Calculated properties

r2SCAN+rVV10 gives RuPoBr6 in R3 a mean atomic volume of 30.3 Å^3/atom. r²SCAN predicts that Fe7Co8Sn in I4/mmm has a mean atomic volume of 11.9 Å^3/atom. r²SCAN predicts that BaTi2PdAs4 in P6_3/mmc has a mean atomic volume of 21.2 Å^3/atom. r²SCAN predicts that Sr3TiO5 in C2/c (no spin) has a mean atomic volume of 14.6 Å^3/atom. r2SCAN+rVV10 gives Cu3GaO6 in R3 a mean atomic volume of 9.4 Å^3/atom. r²SCAN predicts that AlNb2N3 in P6_3/mmc has a mean atomic volume of 9.9 Å^3/atom. r²SCAN predicts that MgReN3 in Ama2 has a mean atomic volume of 19.4 Å^3/atom. r²SCAN predicts that InAlO3 in P6_3/mmc has a mean atomic volume of 10.9 Å^3/atom. r2SCAN+rVV10 predicts that Au3IrOF4 in P-1 has a mean atomic volume of 14.5 Å^3/atom. r²SCAN predicts that ZnTa2O5 in I4_1/amd has a mean atomic volume of 12.5 Å^3/atom. r2SCAN+rVV10 predicts that ZnAl2GeSe6 in P-4 has a mean atomic volume of 24.5 Å^3/atom. r2SCAN+rVV10 predicts that hcp Au in P6_3/mmc (non-spin-polarized) has a mean atomic volume of 17.2 Å^3/atom. Measurements on Au (P63/mmc) find a volume of 17.77 Å³/atom (diffraction).